crystal	space group	case	theory	remark	result	experiment
FeLi4H6	R-3c, No. 167	-	the Bethe-Salpeter equation (on r2SCAN's bands)	-	Bethe-Salpeter binding energy Eb of the first singlet exciton 1.147 eV; energy of the first non-dark singlet exciton relative to the lowest singlet 860 meV; ΔEST 431.9 meV	-
HfNiO3	R3c, No. 161	-	r2SCAN+U	-	B0 193 GPa	-
ZrHf2N	Cmmm, No. 65	(010) facet	DFT-r2SCAN	-	workfunction 3.52 eV	-
TlNaO2	R-3m, No. 166	-	DFT-r2SCAN	-	calculated band gap Eg 1.05 eV	-
Ti5Si3	I4/mcm, No. 140	-	DFT-PBEsol	-	E_form -0.81 eV/atom	Ti5Si3 (P63/mcm): formation enthalpy -592 kJ/mol, or -0.767 eV/atom (high-temperature direct synthesis calorimetry)
Tc5Mo2Ge2	I4/mmm, No. 139	-	isotropic Eliashberg theory in r2SCAN	-	superconducting transition temperature from isotropic Eliashberg theory 11.4 K	-
FeMn2KO6	C2/m, No. 12	temperature: 300	Boltzmann equation in the hybrid HSE06	without scattering by spins	average κL at 300 K (HSE06, BTE) 9.86 W/m·K; lowest directional lattice thermal conductivity at 300 K from the Boltzmann transport equation with HSE06 1.66 W/m·K; κL anisotropy (max/min) at 300 K from the HSE06 phonon BTE 8.45	-
Ta2Pb2CS2	R-3m	-	vdW-DF3-opt2	-	cell volume per atom 19.8 Å3/atom	-
Be2ZnO3	I-4m2, No. 119	-	a fit to the RPA's screening (on r2SCAN's bands)	-	inverse screening length 1.50 Å⁻¹	-
AlInHgTe4	I-4, No. 82	-	HSE06+D3	-	cell volume per atom 32.2 Å3/atom	-
In2PbO4	Pnma, No. 62	-	DFT-HSE06	-	calculated direct band gap 3.39 eV	-
Ir2WB6	Cmcm, No. 63	-	DFT-r2SCAN	-	B0 318 GPa	-